First-principles data

[DFT-r2SCAN] Co5Mn3Te8 (space group P-4m2): net magnetic moment = 0.00 μB/atom
[DFT-r2SCAN] NbTcSi (space group No. 189): density = 8.22 g/cm³, energy above competing phases = -102 meV/atom, cohesive energy = 6.47 eV/atom, states at Fermi level = 0.79 per eV per atom
[DFT-r2SCAN] Mg2Al (space group No. 189): formation energy = 0.01 eV/atom
[DFT-PBE] CaThAs2S2 (space group No. 6): formation energy = -1.48 eV/atom
[DFT-r2SCAN] RaCeF6 (space group No. 166): volume = 17.5 Å³/atom
[DFT-r2SCAN] SmSbO4 (space group P2/c): volume = 13.1 Å³/atom
[r2SCAN+U] Sr3Co2O5Cl2 (space group Ccce): net magnetic moment = 0.00 μB/atom
[DFT-r2SCAN] Y2Co2Br (space group No. 194) (remark: the magnetic order is undecided): net magnetic moment = 0.56 μB/atom
[DFT-r2SCAN] Lu2AuO2Br3 (space group No. 11): volume = 21.7 Å³/atom
[DFT-PBE] Pb2CrO5 (space group No. 12): formation energy = -1.58 eV/atom; vs measured: formation enthalpy -1172 kJ/mol (298.15 K, acid solution calorimetry)
[DFT-r2SCAN] Cs2AgScF6 (space group No. 225): electronic permittivity by r2SCAN = 2.51
[DFT-r2SCAN] TiCoBe2 (space group No. 216): volume = 10.7 Å³/atom